Calculated properties

[r2SCAN] Fe9GaGe2 in P4/mmm: compression modulus = 163 GPa
[r2SCAN] ZnV7O16 in Pm: maximum magnetic moment on an individual atom = 0.75 μ_B, volume magnetization μ_0M = 0.21 T, absolute spin polarisation at the Fermi level = 100 %, energy gain of the FM state over the most stable alternative spin configuration = 8 meV per magnetic atom
[the study of doping limits (r2SCAN, against HSE06's band edges)] Bi4ZnO9 in P2/c: E_F − E_V at the p-type doping limit = 1.34 eV
[r2SCAN] ThCu4Zn(110) in F-43m: electron work function = 4.16 eV
[r2SCAN] Hf3Co2CuInSb2 in P3m1: E_form = -0.52 eV per atom
[r2SCAN+D4] Ti2N3H2(0001) in R-3m: surface energy = 0.24 J m⁻²
[r2SCAN] CuTi35N36 in P4/mmm: shear modulus = 199 GPa, Young's modulus E = 488 GPa
[r2SCAN+rVV10] MgIn2Sb2Te in Cmc21: shear modulus = 17 GPa, Young's modulus E = 46 GPa
[B3LYP] Zn8Be8Ge15OsN32 in P-4: E_form = -0.31 eV per atom
[r2SCAN] HfAs2O7 in P-1: volumetric mass density = 4.59 g/cc, cohesive energy (E_coh) = 5.25 eV per atom
[r2SCAN] K4Si5O12 in I-4: magnetization M = 0.00 μB/atom
[r2SCAN] WB (tungsten monoboride) in Pnma: shear modulus = 155 GPa, Young's modulus E = 406 GPa; vs measured: WB (β, orthorhombic Bf CrB-type, Cmcm): Young's modulus = 608 GPa
[r2SCAN] Hf13Mo3N16 in Pm-3m, V_{N}^0 center, at the N-rich extreme: energy of formation = -0.72 eV
[r2SCAN] BeAl2O4 in Pmma: shear modulus = 158 GPa, Young's modulus E = 384 GPa; vs measured: BeAl2O4 (Pnma): Young's modulus = 446 GPa; BeAl2O4 (olivine, Pnma): shear modulus = 158.58 GPa (298 K, Hill average from single-crystal constants, ultrasonic pulse)
[the Hubbard-I limit (on PBEsol, with multiplets scaled to measurement)] Yb5(PO4)3(OH) in P63: f-ion oxidation state (Hubbard-I) = 2
[r2SCAN] full-Heusler Co2MnAl(100): surface energy = 2.27 J m⁻²
[r2SCAN] Mg4ZrS5 in P63/mmc: compression modulus = 90 GPa
[r2SCAN] FeNiGa in P-3m1: magnetization M = 0.97 μB/atom
[r2SCAN] Sr2Ca3C3P2 in Pnma: volumetric mass density = 3.20 g/cc, energy relative to the most stable decomposition products = 31 meV atom⁻¹, cohesive energy (E_coh) = 4.71 eV per atom
[r2SCAN] MgCoGa in P4/nmm: E_form = -0.02 eV per atom
[r2SCAN] RbZr4O2N3 in R3m: volumetric mass density = 6.56 g/cc, energy relative to the most stable decomposition products = 78 meV atom⁻¹, cohesive energy (E_coh) = 6.57 eV per atom, density of states at the Fermi energy = 0.22 per eV per atom
[r2SCAN] LiScTi2O6 in R3: volumetric mass density = 3.84 g/cc, energy relative to the most stable decomposition products = -6 meV atom⁻¹, cohesive energy (E_coh) = 6.53 eV per atom
[r2SCAN] Sc5Zr2Ta3Os10(112) in C2/m: surface energy = 2.95 J m⁻²
[r2SCAN] BaSr3Ti4O12 in P4/mmm (remark: no self-trapped carrier was found): E_ST (electron) = 0.00 eV